Computed values

compound  symmetry  case  method  remark  result  lab value
Pb2SnTiO6  P4mm  -  HSE06  -  calculated band-gap energy 3.5 eV  -
NbMoN2  Pmm2  -2.4% biaxial strain in the (001) plane  PET-OMat-S (machine-learned potential)  -  E(ε) − E(0) 28.10 meV/atom; mean in-plane normal stress in the tension-positive convention -18.13 GPa  -
InPbAsI2  P-6m2  -  rVV10  -  E_form -0.4 eV atom⁻¹  -
PdRu3Ge4  Pm  -  PBEsol  -  ⟨dNN⟩ (Ru site, 10-fold coordination) 2.707 Å  -
NaGaTe2  I4/mcm  -  LDA  -  calculated band-gap energy 0.0 eV  -
anatase (titanium(IV) oxide)  -  -2% biaxial strain in the (001) plane  PBEsol+D3(BJ)  -  calculated Eg (direct) 2.610 eV  unstrained TiO2 (anatase, I41/amd): smallest direct gap 3.5 eV
Sc4InN5  R-3m  -  PBE  -  V/N 12 Å³/atom  -
4H-carborundum  -  +1.5% biaxial strain in the (0001) plane, other dimensions held  revPBE  -  calculated Eg (direct) 3.349 eV  unstrained SiC (cubic, F-43m): smallest direct gap 6.0 eV (300 K)
Fe3AlSi  Pm-3m  -  PBEsol  -  elastic constant C11 344.4 GPa; elastic constant C12 15.03 GPa; elastic constant C44 -4.56 GPa; largest on-site spin moment 1.730 μB  -
ScHfCu2  P4/mmm  -  MACE-MPA-0 (machine-learned potential)  without LO-TO splitting  highest-frequency Γ mode without LO–TO splitting 163 cm⁻¹  -
indium monoantimonide (InSb)  -  -  PBE  -  V/N 37 Å³/atom  volume 33.98 Å³/atom (diffraction)
Na4Ga4SSe7  P3m1  -  r2SCAN+D3(BJ)  -  V/N 26 Å³/atom  -
copper monoiodide (CuI)  R3m  -  PBE+D3(BJ)  -  cell length a 4.208 Å; unit-cell edge length c 41.49 Å; crystallographic density Dx 5.963 g/cm^3; mean nearest-neighbour distance 2.579 Å; shortest Cu–X distance (X any atom) 2.574 Å  CuI (marshite, F-43m): density 5.62 g/cm³ (298 K)
8H-zinc monosulfide  -  +1.5% uniaxial strain along [0001]  Stillinger-Weber (force field)  -  V/N 20 Å³/atom  unstrained ZnS (8-layer polytype, P63mc): volume 19.71 Å³/atom (diffraction)
TaNbMoSi6  P2  -  PET-OMat-S (machine-learned potential)  -  V/N 14 Å³/atom  -
NaSrTa2O6  Cmmm  -  r2SCAN  -  V/N 13 Å³/atom  -